Calculated properties

- Th4AuBi2As [P4/mmm]: r²SCAN+rVV10 atomic volume 30.8 Å3/atom
- rhombohedral PdAs2S4 [R-3m]: r²SCAN+rVV10 atomic volume 22.8 Å3/atom
- orthorhombic AgSbS2 [Pnma]: r2SCAN atomic volume 22.7 Å3/atom [lab value: AgSbS2 (C2/c): volume = 23.17 Å³/atom (diffraction)]
- tetragonal Sn2SiO4 [P4_2/mbc]: r²SCAN+rVV10 atomic volume 13.4 Å3/atom
- triclinic SrAuSnF7 [P-1]: r2SCAN atomic volume 19.0 Å3/atom
- orthorhombic Ga2SiN3 [Imm2]: r2SCAN atomic volume 11.6 Å3/atom
- monoclinic InVO4 [P2_1/m], spin-paired calculation: r2SCAN atomic volume 10.4 Å3/atom [lab value: InVO4 (Cmcm): volume = 13.53 Å³/atom (diffraction)]
- orthorhombic Y2Ni2O5 [Pmc2_1]: r²SCAN+U atomic volume 11.3 Å3/atom